With r2SCAN, we obtain for InGaAl2Sb4 (010) (Cm, monoclinic) (6.6 Å slab) an EA of 4.67 eV.
With r2SCAN, we obtain for a 2D form of BiSbTe3 an EA of 4.36 eV.
With WC, we obtain for the (100) surface of Pb3S2Se (Imm2) (8.6 Å film) an EA of 3.55 eV.
Calculations on a sheet of BN (Fmm2) (2 layers) with revPBE yield an EA of 1.44 eV. In the lab, BN (cubic, F-43m) shows an electron affinity of -0.3 eV.
With HSE06@PBE, we obtain for hexagonal cadmium telluride (11-20) (9.3 Å slab) an EA of 3.66 eV. In the lab, CdTe (F-43m) shows an electron affinity of 4.28 eV.
With r2SCAN, we obtain for the (11-20) surface of In3Ga2As5 (Cm) (6.3 Å film) an EA of 4.51 eV.
With rVV10, we obtain for a 2D form of GeBi2Te4 (R3m, rhombohedral) (1-layer-thick film) (remark: doubtful) an EA of 4.48 eV.
With PBE, we obtain for the (001) surface of LaNbO4 (I41/a) (8.8 Å film) an EA of 2.99 eV.
With r2SCAN, we obtain for Mg2Hg2S3Se (11-20) (R3m, rhombohedral) (6.3 Å slab) an EA of 3.99 eV.
Calculations on a sheet of Sn2SbS2I3 (Cmc21) (1 layer) with rev-vdW-DF2 yield an EA of 4.51 eV.
Calculations on MgHf2N3I (110) (P4/mmm, tetragonal) (4.5 Å slab) with LDA yield an EA of 3.92 eV.
With MS2, we obtain for Li4PH (001) (I4_1/a, tetragonal) (12.1 Å slab) an EA of 1.81 eV.
With LDA, we obtain for a 2D form of In3GaTe4 (Pm, monoclinic) (3 ML) (remark: doubtful) an EA of 4.43 eV.
With PBEsol, we obtain for the (0001) surface of quartz (silica) (P3_221, trigonal) (7.3 Å slab) an EA of 4.87 eV. Experimentally, SiO2 (amorphous) has an electron affinity of 0.9 eV (298 K).
Calculations on chalcopyrite copper gallium sulfide (110) (3.8 Å slab) with PBE yield an EA of 3.62 eV.
Calculations on Ga2AlNP2 (100) (Imm2, orthorhombic) (7.3 Å slab) with r2SCAN yield an EA of 4.60 eV.
Calculations on a 2D form of Ga2TeSe (+0.5% in-plane biaxial strain) with PBEsol (remark: doubtful) yield an EA of 4.51 eV.
With HSEsol, we obtain for Cu2GaAlO4 (001) (Pnnm, orthorhombic) (7.3 Å slab) an EA of 3.23 eV.
Calculations on the (11-20) surface of MgZnO2 (R3m) (9.7 Å film) with PBEsol yield an EA of 3.69 eV.
With HSE06, we obtain for the (100) surface of SnO2 (P42/nmc) (10.8 Å film) an EA of 6.03 eV. Measurements on SnO2 (P42/mnm) find an electron affinity of 4.8 eV.
Calculations on a 2D form of MoSSe (P6_3mc, hexagonal) (3 ML) with PBE+D3(BJ) (remark: doubtful) yield an EA of 3.60 eV.
Calculations on the (10-11) surface of lonsdaleite (carbon) (6.8 Å slab, dangling bonds saturated with H) with PBE0@PBE yield an EA of 0.41 eV.
Calculations on GeSiO4 (010) (Cmmm, orthorhombic) (12.3 Å slab) with PBEsol+D3 yield an EA of 5.46 eV.
Calculations on PbGeSSe (100) (Pmn2_1, orthorhombic) (8.0 Å slab) with HSE06@PBE yield an EA of 3.64 eV.